DFT results

GaAlN₂ in No. 156, ε_[0001] = +1%, uniaxial by DFT (PBEsol) => hole effective mass (harmonic mean over directions) 0.601 m_e, E_strain 1.093 meV per atom, applied uniaxial stress (σ > 0 for tension) 3.376 GPa
CdSn5S6 in Pm, +0.75% biaxial strain in the (010) plane by rVV10 => hole effective mass (harmonic mean over directions) 0.449 m_e, E_strain 0.493 meV per atom, mean in-plane normal stress in the tension-positive convention 0.407 GPa
BaSnTi₂O₆ in No. 38 by r2SCAN meta-GGA => hole effective mass (harmonic mean over directions) 2.156 m_e
Pb₃Zr₂SnO₉ in No. 99 by DFT (PBEsol) => hole effective mass (harmonic mean over directions) 0.778 m_e
Bi2O2Se in R-3m by PBE+D3(BJ) (remark: doubtful) => hole effective mass (harmonic mean over directions) 0.485 m_e [experiment: Bi2O2Se (I4/mmm): hole mass = 2.41 m_e (single crystal, longitudinal, ARPES)]
SnPtS₂Se₂, 2D slab, εyy = +2%, other strain components zero, y in-plane and ⊥ shortest lattice vector by GLLB-SC => hole effective mass (harmonic mean over directions) 0.458 m_e
2H-SnS2 in P-3m1, +1.6% biaxial strain in the (0001) plane, other dimensions held by GLLB-SC => hole effective mass (harmonic mean over directions) 0.557 m_e
NaGaSiO4 in I212121, at 3 GPa by DFT (PBEsol) => hole effective mass (harmonic mean over directions) 3.324 m_e
MgCd₂Zn₂Te₅ in No. 44, ε_biax = +2% in the (001) plane by DFT-LDA => hole effective mass (harmonic mean over directions) 0.210 m_e
In₃GaO₆ in No. 146 by PBE+U (remark: doubtful) => hole effective mass (harmonic mean over directions) 1.666 m_e
GeSiO₄ in No. 5, 6 GPa by DFT (PBE) (remark: doubtful) => hole effective mass (harmonic mean over directions) 3.422 m_e
Ta₃VO₁₀ in No. 6 by PBE+U (remark: doubtful) => hole effective mass (harmonic mean over directions) 2.531 m_e
HfSi4C5 in P3m1 by DFT (PBEsol) => hole effective mass (harmonic mean over directions) 0.709 m_e
Sr₂TiSnO₆ in No. 123, 8 GPa by DFT (PBEsol) (remark: doubtful) => hole effective mass (harmonic mean over directions) 1.051 m_e
NaBiS2 in R-3m, -1.6% biaxial strain in the (0001) plane by PW91 (remark: doubtful) => hole effective mass (harmonic mean over directions) 1.166 m_e
rock salt cesium chloride by DFT-LDA (remark: doubtful) => hole effective mass (harmonic mean over directions) 1.756 m_e
NbWReS₆, 2D slab, strained +3.6% along both in-plane axes by DFT (PBE) => hole effective mass (harmonic mean over directions) 2.096 m_e, E_strain 35.88 meV per atom, average in-plane stress (tensile positive) 5.135 N/m
Ge2N2O in Cmc21, -1% uniaxial strain along [001] by LDA+SOC => hole effective mass (harmonic mean over directions) 1.724 m_e
CdZnSSe in Cm, +1.5% biaxial strain in the (010) plane by DFT (PBE) => hole effective mass (harmonic mean over directions) 0.286 m_e, E_strain 2.926 meV per atom, mean in-plane normal stress in the tension-positive convention 1.396 GPa
Cs₂YAgF₆ in No. 225, (110) biaxial strain, ε∥ = +4.5%, ε⊥ = 0 by WC (remark: doubtful) => hole effective mass (harmonic mean over directions) 2.304 m_e
GaSbO₄ (gallium antimonate) in No. 152, fixed GaAsO₄ cell by DFT (PBE) (remark: doubtful) => hole effective mass (harmonic mean over directions) 3.422 m_e
ScTaO₄ (scandium tantalate) in No. 115 by DFT (PBEsol) => hole effective mass (harmonic mean over directions) 1.189 m_e
In3AlO6 in R3, +1.5% biaxial strain in the (11-20) plane by DFT (PBEsol) (remark: doubtful) => hole effective mass (harmonic mean over directions) 2.310 m_e
LiBiI4 in C2/m by DFT (PBE) (remark: doubtful) => hole effective mass (harmonic mean over directions) 2.444 m_e